1. Ra4Mn3CmO12 (R-3m): r2SCAN+U Cm local moment mCm 5.72 μB
2. cubic K2Sn2O3: r²SCAN linear pressure coefficient of Eg -117 meV/GPa, theoretical band-gap deformation potential dE_g/d ln V 3.11 eV, theoretical direct-gap volume deformation potential aV 3.07 eV, incompressibility K 26.5 GPa
3. Sc2PtGe (P2_1/m): r²SCAN imaginary part of the dielectric constant due to interband transitions at 0.5 eV 34, imaginary part of the dielectric constant due to interband transitions at 0.75 eV 32, imaginary part of the dielectric constant due to interband transitions at 1 eV 40, imaginary part of the dielectric constant due to interband transitions at 1.25 eV 30, imaginary part of the dielectric constant due to interband transitions at 1.5 eV 26, imaginary part of the dielectric constant due to interband transitions at 2 eV 20
4. ScAu4Si2 (Cmmm): r²SCAN mean Sc Bader volume 12.2 Å³, mean Au Bader volume 21.0 Å³, mean Si Bader volume 13.6 Å³
5. LiCuThS3 (Cmcm): r²SCAN electron density-of-states effective mass 1.5 m_e, effective density of states in the conduction band at 300 K 4.8e+19 cm^-3, energy separation between the two lowest conduction bands 0.00 eV, effective mass (holes) 1.5 m_e, m*_DOS,h 2.3 m_e, 300 K effective density of valence-band states NV 8.5e+19 cm^-3
6. TbAuIn (P-62m): r²SCAN reflectivity at 450 nm 49 %, reflectivity at 550 nm 57 %, reflectivity at 633 nm 55 %, reflectivity at 650 nm 55 %
7. Y2Ni4AuAs3 (P-4m2): r²SCAN ħω_p 3.81 eV, rms electron group velocity at EF 4.02 ×10⁵ m/s, ρλ 14.8 ×10⁻¹⁶ Ω m², ħω_p,min 2.70 eV, maximum plasma frequency 4.25 eV, electrical resistivity times electron mean free path (ρ·λ) for transport along the best axis 12.2 ×10⁻¹⁶ Ω m²
8. C24H36CoN2O8 (P1): r2SCAN+rVV10 energy separation between the spin-up and spin-down valence band maxima 0.08 eV, onset of opposite-spin states above the bottom of the conduction band 1.38 eV
9. Bi2Sn2Te5 (P-3m1): r2SCAN+rVV10 perceptual lightness L* 83, CIELAB red-green coordinate a* 1, b* coordinate in CIELAB colour space -6, CIELAB chroma 7
10. ScNi4As2 (P4_2/mnm): r²SCAN compression modulus 169 GPa
11. CsCuMnBr6 (P1): r2SCAN+U+rVV10 electron density-of-states effective mass 8.7 m_e, effective density of states in the conduction band at 300 K 6.4e+20 cm^-3, energy difference from the first conduction band to the next with the same spin 0.35 eV, effective mass (holes) 5.4 m_e, m*_DOS,h 9.6 m_e, 300 K effective density of valence-band states NV 7.5e+20 cm^-3
12. Mn2AlB2 (P4/mbm): r²SCAN atomic volume 8.8 Å3/atom; vs lab value: Mn2AlB2 (Cmmm): volume 9.35 Å³/atom (diffraction)
13. HfZr2Al (P4/mmm): r²SCAN nearest-neighbour bond length d(Zr–Al) 3.00 angstrom, Hf–Hf nearest-neighbor distance 3.15 angstrom
14. K3Tb3ThSe8 (R-3m): r2SCAN+rVV10 electron density-of-states effective mass 0.68 m_e, effective density of states in the conduction band at 300 K 1.4e+19 cm^-3, energy separation between the two lowest conduction bands 0.09 eV, effective mass (holes) 0.96 m_e, m*_DOS,h 2.1 m_e, 300 K effective density of valence-band states NV 7.5e+19 cm^-3
15. Sr2Ag3In2 (Cmcm): r²SCAN heat of formation -0.36 eV atom⁻¹
16. Pt5Cu3 (Cmmm): r²SCAN Bader partial charge averaged over Pt sites -0.26 e, Bader partial charge averaged over Cu sites 0.44 e
17. NiCrSe2 (P2_1/c): r2SCAN+rVV10 atomic volume 19.0 Å3/atom
18. BaCu2F6 (P2_1/m): HSE06 theoretical direct gap Eg^dir 4.76 eV
19. La5SbSe4 (I4/mmm): r2SCAN+rVV10 reflectivity at 450 nm 20 %, reflectivity at 550 nm 23 %, reflectivity at 633 nm 19 %, reflectivity at 650 nm 19 %
20. BaPt2In (P6_3/mmc): r²SCAN atomic volume 26.1 Å3/atom
21. Sc6Au5 (Immm): r²SCAN Sc 3d PDOS at EF (states/eV/Sc atom) 0.88, Au 5d PDOS at EF (states/eV/Au atom) 0.10
22. Ca2ZnBi2 (Ibam): r2SCAN+rVV10 solar absorptivity of the opaque material 59 %, daylight transmittance of a 10 nm film 25 %, width of the hyperbolic region 0.00 eV, mean interband ε″ (800–2500 nm) 1.9
23. Sc3MgPd12 (P4/mmm): r²SCAN worst-axis resistivity scaling figure of merit ρ0 × λ 15.8 ×10⁻¹⁶ Ω m²
24. ordered Cs2Rb0.5Na0.5Bi (P-6m2): r2SCAN+rVV10 EFG Vzz (Rb) 9.39 ×10²¹ V/m², ηQ(Rb) 0.00, magnitude of e²qQ/h at the Rb site 30.3 MHz, maximum rubidium nuclear quadrupole resonance (NQR) frequency 15.1 MHz, EFG Vzz (Na) 1.30 ×10²¹ V/m², ηQ(Na) 0.00